Simulation summary

## SrGeO3 (space group Pm-3m), element: Sr
harmonic phonons in HSE06 (as a correction to r2SCAN's) results
lowest HSE06 optical phonon frequency at Γ (negative if imaginary): 176 cm-1
maximum HSE06 phonon frequency at Γ (no NAC): 625 cm-1
minimum phonon frequency over cell-doubling q-points from HSE06 (negative values denote imaginary frequencies): 53 cm-1
HSE06 imaginary soft-mode frequency (most negative value, 0 if none): 0 cm-1
upper limit of the phonon spectrum calculated with HSE06: 830 cm-1
average phonon frequency (HSE06): 334 cm-1

## LiH (space group F-43m)
harmonic phonons in HSE06 (as a correction to r2SCAN's) results
lowest HSE06 optical phonon frequency at Γ (negative if imaginary): 854 cm-1
maximum HSE06 phonon frequency at Γ (no NAC): 854 cm-1
lowest phonon frequency at zone-boundary wavevectors that double the primitive cell (HSE06, imaginary taken as negative): 198 cm-1
HSE06 imaginary soft-mode frequency (most negative value, 0 if none): 0 cm-1
upper limit of the phonon spectrum calculated with HSE06: 1173 cm-1
average phonon frequency (HSE06): 634 cm-1
expt.: LiH (Fm-3m): highest zone-centre phonon = 590.4 cm⁻¹ (zone-centre TO phonon)